## rhombohedral Ga4InN2As3 (11-20) surface [R3m], film 5.6 angstroms in thickness
N12 results
remark: doubtful: the cell's symmetry or starting geometry may have kept it from a lower structure
electron affinity: 4.10 eV

## orthorhombic GaZn2Hf2 [Cmmm]
PBEsol results
remark: without LO-TO splitting
highest zone-center phonon frequency: 261 cm-1

## trigonal Zr2Hf3Se7Te3 [P3m1], iodine dopant on a selenium site (site 6 of 7), 1/21 substitution
HSE06+D3(BJ) results
substitution energy: 0.46 eV

## B2 RuV, calcium dopant on a vanadium site, 1/16 substitution
HSE06 results
density of states within about 0.4 eV of the Fermi level: 0.855 states/eV per atom

## hexagonal Sr3NBi [P63/mmc], phosphorus dopant on a nitrogen site, 1/6 substitution
evGW@r2SCAN results
theoretical widest gap near the Fermi level: 0.256 eV
theoretical gap between filled and empty levels: 0.256 eV
measured: undoped Sr3NBi (Pm-3m): band gap 0.89 eV (powder, diffuse reflectance)

## rhombohedral GdCsS2 [R-3m], barium dopant on a cesium site, 1/7 substitution
PBEsol results
lattice constant a: 4.086 Å
lattice constant c: 23.24 Å
mean distance from the doped site to its 6 nearest neighbours: 3.265 Å
change in volume per atom: -2.024 %

## monoclinic ZnAg2SiO4 [Pc], gold dopant on a zinc site, 1/4 substitution
HSE06 results
remark: doubtful: a label or description may not fit the structure that was computed
mean distance from the doped site to its 4 nearest neighbours: 2.232 Å

## monoclinic Ti7HfN8 [C2/m]
MACE-MPA-0 (machine-learned potential) results
shear modulus (Hill average): 157.1 GPa
Young's modulus (Hill average): 389.8 GPa
Poisson's ratio (Hill average): 0.240

## triclinic CoY6I10 [P-1], neutral antisite yttrium on the iodine sublattice (site 3 of 5), cell size N_atoms = 34
PBEsol results
theoretical gap between filled and empty levels: 0.212 eV

## NaLi2CrO4 [I-42m], (100) surface, 10.0 Å film
HISS results
largest spin moment on one atom: 0.875 μB

## trigonal Cu3Co7 [P3m1], lithium dopant on a copper site (site 1 of 3), dopant: Li, 16.7%
r2SCAN results
lattice constant a: 2.477 Å
lattice constant c: 20.64 Å
mean distance from the doped site to its 12 nearest neighbours: 2.554 Å
change in volume per atom: 0.594 %

## CaPd4P2 [P42/mnm], La substituting for Ca, 1 in 4
r2SCAN+SOC results
substitution energy: -0.75 eV

## BeHg5Te6 [Cm], Au substituting for Hg (site 1 of 3), 1 in 15
r2SCAN+D3(BJ)-ATM results
substitution energy: 0.69 eV

## orthorhombic Cu13Pd3 [Amm2], neutral antisite palladium on the copper sublattice (site 6 of 7), cell size N_atoms = 32
PBEsol results
density of states within about 0.4 eV of the Fermi level: 0.337 states/eV per atom

## orthorhombic Sn3Y3Ge [Cmcm]
r2SCAN results
remark: doubtful: the cell and its end members may not have kept one structure
energy of mixing from Y3Ge4 and Y3Sn4 in the Cmcm structure: 45.44 meV/atom

## Zr2Ti6Si7Ge [Cm], neutral Si vacancy (site 2 of 5), 32-atom cell, from the pure elements
SevenNet-l3i5 (machine-learned potential) results
formation energy: 2.07 eV